Calculated properties

Crystal & Space group & System & measured & Theory & Remark & Result \\
\hline
NaLuO$_{2}$ & R$\bar{3}$m & - & - & DFT (r2SCAN) & - & E$_{form}$ -3.06 eV atom⁻¹ \\
Sr$_{2}$Cu$_{2}$ZnO$_{2}$S$_{2}$ & I4/mmm & - & - & r²SCAN+rVV10 & - & mass per unit volume 5.52 g/cm^3; energy relative to competing phases 60 meV per atom; cohesive energy per atom 4.53 eV atom⁻¹ \\
NaAu4In2 & I4/mmm & - & - & DFT (r2SCAN) & - & magnetic moment 0.00 μB/atom \\
Mg2CdSeS2 & Cmc21 & - & - & r²SCAN+rVV10 & - & lattice thermal conductivity along the most conductive direction at 300 K (BTE, r2SCAN) 7.46 W/(m K) \\
HgZnTe$_{2}$ & I$\bar{4}$2d & - & - & perturbation theory (r²SCAN) & - & high-frequency dielectric constant used as input to AMSET 10.3 \\
Zn$_{2}$AlO$_{2}$N & Cmc2$_{1}$ & - & - & DFT (r2SCAN) & - & lattice thermal conductivity along the most conductive direction at 300 K (BTE, r2SCAN) 26.67 W/(m K) \\
rock salt strontium monoxide & - & - & - & r²SCAN with the gap of HSE06, with independent particles & - & highest principal refractive index n$_{max}$ (λ → ∞) 1.82; single-oscillator energy E$_{0}$ 9.8 eV \\
BaLa$_{2}$ZnO$_{5}$ & I4/mcm & - & - & DFT (r2SCAN) & - & lattice contribution to the thermal conductivity along a at 300 K (Boltzmann transport, r2SCAN functional) 2.38 W/(m K); κ$_{L}$ along b at 300 K (r2SCAN, phonon BTE) 2.38 W/(m K); lattice thermal conductivity κ$_{L}$ in the c direction at 300 K from the phonon BTE with the r2SCAN functional 2.77 W/(m K); phonon mean free path at 50% cumulative lattice thermal conductivity at 300 K (BTE, r2SCAN) 15.2 nm; isotopically pure average lattice thermal conductivity at 300 K (r2SCAN, BTE) 2.51 W/(m K); relative weight of four-phonon processes in the scattering of heat-conducting phonons at 300 K (r2SCAN Boltzmann transport) 11.1 % \\
lakargiite (calcium zirconium trioxide) & - & - & - & hybrid DFT (HSE06) & - & calculated direct band gap 5.66 eV; bandgap calculated with spin–orbit coupling (SOC) 5.65 eV \\
LiGdCl$_{4}$ & I4$_{1}$/a & - & volume = 22.91 Å³/atom (diffraction) & r²SCAN+rVV10 & - & mean atomic volume 22.6 Å³ per atom \\
Lu$_{2}$MgS$_{4}$ & Pnma & - & - & hybrid DFT (HSE06) & - & calculated bandgap 3.54 eV \\
chalcopyrite copper aluminium ditelluride & - & temperature: 300 & thermal conductivity = 0.032 W/(cm K) (chalcopyrite) & Boltzmann equation in PBEsol & - & isotropic average of κ$_{ph}$ at T = 300 K from the Peierls-Boltzmann equation at the PBEsol level 11.73 W/(m K); phonon thermal conductivity κ$_{ph}$ in the direction where it is lowest, from the Boltzmann equation with the PBEsol functional at 300 K 11.64 W/(m K); lattice thermal conductivity anisotropy κ$_{max}$/κ$_{min}$ at 300 K (PBEsol, BTE) 1.01; phonon ⟨Γ/ω⟩ at 300 K (PBEsol, BTE) 1.05 %; coherence fraction κ$_{C}$/κ$_{L}$ at 300 K (PBEsol, BTE) 0.89 % \\
La$_{2}$ZnO$_{2}$ & I4/mmm & - & - & linear response in r²SCAN & - & EPC constant λ 0.74 \\
Ca$_{5}$Ga$_{6}$O$_{14}$ & Cmc2$_{1}$ & - & - & an optimally tuned hybrid with spin-orbit coupling & - & calculated bandgap 6.10 eV \\
Sc6GeTe5 & C2/m & - & - & r²SCAN+rVV10, from the optical spectrum & - & ħω_p (Drude) 3.07 eV \\
Na3MoO4 & Pmn21 & - & - & Boltzmann equation in r²SCAN+U & without scattering by spins & κ$_{lat}$ anisotropy ratio (max/min) at 300 K from BTE calculations using r2SCAN with a Hubbard U correction 1.45; lowest directional κ$_{L}$ at 300 K (r2SCAN+U, phonon BTE) 2.64 W/(m K); average κ$_{lat}$ (r2SCAN+U, 300 K) 3.40 W/(m K) \\